DFT results

* UTiO5 (P2221): r2SCAN+rVV10 formation energy -3.19 eV per atom
* Ba3Er2O5Te (P4/mmm): r²SCAN formation energy -3.22 eV per atom
* Cs2Pd3Hg4Tl (R-3m): r²SCAN formation energy -0.29 eV per atom
* YZrSi2 (P21/m): r²SCAN formation energy -0.91 eV per atom
* Pd2In3Sn (C2/m): r²SCAN formation energy -0.45 eV per atom
* LaTa3B2 (P6/mmm): r2SCAN+rVV10 formation energy -0.18 eV per atom
* Pt2GeTe (P3m1): r²SCAN formation energy -0.30 eV per atom
* La3InB (Pm-3m): PBE formation energy -0.17 eV per atom
* Ca2Ni3O8 (C2/m): r2SCAN+U formation energy -1.59 eV per atom
* Ti8N5 (P-4m2): r²SCAN formation energy -1.58 eV per atom
* CsCaAl4Ge4 (P4/mmm): PBE formation energy -0.24 eV per atom
* Hf2N2Po (P-3m1): r2SCAN+rVV10 formation energy -1.54 eV per atom
* HoYCl6 (F222): r2SCAN+rVV10 formation energy -2.67 eV per atom
* TlZr2BBr2 (P-3m1): r²SCAN formation energy -1.07 eV per atom
* RbLuO2 (R-3m): r²SCAN formation energy -2.94 eV per atom
* Pt2AuGa (P2/m): r²SCAN formation energy -0.36 eV per atom
* RbBaBiF6 (Cm): r²SCAN formation energy -3.23 eV per atom
* B2 PdCu: r²SCAN formation energy -0.12 eV per atom [measured: formation enthalpy -25.3 kJ/mol]
* Zr3Al5Sb2 (Cmmm): r²SCAN formation energy -0.45 eV per atom
* sulvanite-type copper tantalum selenide: r2SCAN+rVV10 formation energy -0.57 eV per atom
* CaTc4Al8 (I4/mmm): r²SCAN formation energy -0.41 eV per atom
* HeZr6Al2 (Fm-3m), no spin: r²SCAN formation energy 0.06 eV per atom
* CaIn2O2Cl4 (C2/m): vdW-DF-cx formation energy -1.81 eV per atom
* Tl2Cu2SiS4 (Ccce): r2SCAN+rVV10 formation energy -0.54 eV per atom